First-principles data

When hexagonal BaAlPb (P-6m2, No. 187) is calculated with PET-MAD-S 1.6 (machine-learned potential), the volume is 33.8 Å^3/atom. When hexagonal WSiC$_{2}$ (P6$_{3}$mc, No. 186) is calculated with DFT-PBE, the volume is 11.8 Å^3/atom. We ran PET-MAD-S 1.6 (machine-learned potential) on cubic ordered GaAs$_{0.25}$P$_{0.75}$ (P-43m, No. 215) and found that its volume is 20.9 Å^3/atom. When hexagonal MoP (-2.4% uniaxial strain along [0001]) is calculated with DFT (LDA), the volume is 13.9 Å^3/atom. Experimentally, unstrained MoP (P-6m2) has a volume of 14.35 Å³/atom (diffraction). We ran PET-OMat-S (machine-learned potential) on rhombohedral ordered Ge$_{0.125}$Si$_{0.875}$ (R3m, No. 160) (-1.5% uniaxial strain along [0001]) and found that its volume is 20.6 Å^3/atom. When monoclinic ordered BiSbSe$_{1.5}$Te$_{1.5}$ (C2/m, No. 12) is calculated with PBE+D3(BJ), the volume is 30.5 Å^3/atom. We ran DFT-PBE on monoclinic ordered Ga$_{1.5}$Al$_{1.5}$Sb$_{1.5}$As$_{0.5}$Bi (Cm, No. 8) (at 6 GPa) and found that its volume is 26.9 Å^3/atom. We ran PET-MAD-S 1.6 (machine-learned potential) on rhombohedral Cs$_{2}$CdSe$_{2}$O$_{6}$ (R-3m, No. 166) and found that its volume is 18.7 Å^3/atom. Measurements on Cs2CdSe2O6 (R-3m) find a volume of 18.52 Å³/atom (298 K, diffraction). We ran MACE-MPA-0 (machine-learned potential) on Sc2InGaO6 (R3) (R3 order with 62% unlike pairs) and found that its volume is 11.8 Å^3/atom. We ran PET-OMAD-S (machine-learned potential) on tetragonal ordered Si$_{0.5}$Ge$_{0.5}$ (I-4m2, No. 119) (-1.6% biaxial strain in the (001) plane) and found that its volume is 20.9 Å^3/atom. When 8H-SiC (-0.5% uniaxial strain along [1-100]) is calculated with GFN1-xTB (tight binding), the volume is 11.3 Å^3/atom. Experimentally, unstrained SiC (8-layer polytype, P63mc) has a volume of 10.34 Å³/atom (diffraction). When tetragonal CdSnSSe (P4/mmm, No. 123) is calculated with SevenNet-0 (machine-learned potential), the volume is 24.3 Å^3/atom. We ran rev-vdW-DF2 on hexagonal SnWSe$_{4}$ (P-6m2, No. 187) and found that its volume is 23.1 Å^3/atom. When orthorhombic Pt$_{3}$Pd$_{3}$GeSi$_{2}$ (Amm2, No. 38) (-1.2% biaxial strain in the (001) plane) is calculated with rSCAN, the volume is 14.8 Å^3/atom. We ran DFT (LDA) on TiSiO4 (Cmmm) (-1.5% biaxial strain in the (001) plane) and found that its volume is 8.7 Å^3/atom. When trigonal SrLa$_{2}$Sn$_{3}$O$_{9}$ (P-3m1, No. 164) (at 2.5 GPa) is calculated with PET-OMat-S (machine-learned potential), the volume is 14.8 Å^3/atom. When orthorhombic RhNiCuAl$_{3}$ (Amm2, No. 38) is calculated with AM05, the volume is 12.6 Å^3/atom. We ran SCAN on orthorhombic HfGeO$_{4}$ (Cmmm, No. 65) and found that its volume is 10.8 Å^3/atom. In experiments on HfGeO4 (I41/a), the volume is 10.34 Å³/atom (diffraction). When orthorhombic W$_{3}$Ta$_{3}$PtAg (Pmmm, No. 47) (-1.5% biaxial strain in the (001) plane) is calculated with DFT-r2SCAN, the volume is 16.4 Å^3/atom. When rock salt SnSe (Fm-3m, No. 225) is calculated with rev-vdW-DF2, the volume is 27.4 Å^3/atom. When it is measured, the volume is 27.27 Å³/atom (diffraction). When orthorhombic NbMo (Cmmm, No. 65) (-1.5% biaxial strain in the (100) plane) is calculated with DFT-PBE, the volume is 16.5 Å^3/atom. We ran DFT-PBEsol on rhombohedral ordered ZnSn$_{0.5}$Si$_{0.5}$O$_{3}$ (R3, No. 146) (+1% biaxial strain in the (11-20) plane) and found that its volume is 10.0 Å^3/atom. We ran DFT-PBEsol on hexagonal VMo$_{2}$N$_{3}$ (P-6m2, No. 187) and found that its volume is 9.4 Å^3/atom. When monoclinic Sc$_{5}$AlN$_{6}$ (C2/m, No. 12) is calculated with SevenNet-0+D3(BJ) (machine-learned potential), the volume is 10.7 Å^3/atom. When Heusler LiPd$_{2}$Si is calculated with DFT-PBEsol, the volume is 12.7 Å^3/atom. When Mg3ZnTe4 (P-43m) (-1% biaxial strain in the (111) plane) is calculated with DFT-PBE, the volume is 32.8 Å^3/atom. When monoclinic Ag$_{2}$PbSnS$_{4}$ (C2/m, No. 12) is calculated with PET-OMat-S (machine-learned potential), the volume is 21.5 Å^3/atom. We ran PET-OMAD-S (machine-learned potential) on hexagonal ScAuGe (P6$_{3}$mc, No. 186) (+2% biaxial strain in the (11-20) plane) and found that its volume is 18.5 Å^3/atom. When unstrained ScAuGe (P63mc) is measured, the volume is 18.34 Å³/atom (diffraction). When RbCuTe (P4/nmm) is calculated with PBE+D3, the volume is 29.4 Å^3/atom. When PbFCl-type CaFCl (at 10 GPa) is calculated with PET-OMat-S+D3(BJ) (machine-learned potential), the volume is 15.0 Å^3/atom. In the lab, CaFCl (P4/nmm) at ambient pressure shows a volume of 17.23 Å³/atom (diffraction). When wurtzite BeTe (P63mc) (-1.2% biaxial strain in the (0001) plane) is calculated with DFT-PBE, the volume is 22.3 Å^3/atom. When orthorhombic Ti$_{5}$Mo$_{2}$C$_{3}$N$_{4}$ (Imm2, No. 44) (+1.5% biaxial strain in the (100) plane) is calculated with PET-OMAD-S (machine-learned potential), the volume is 9.8 Å^3/atom.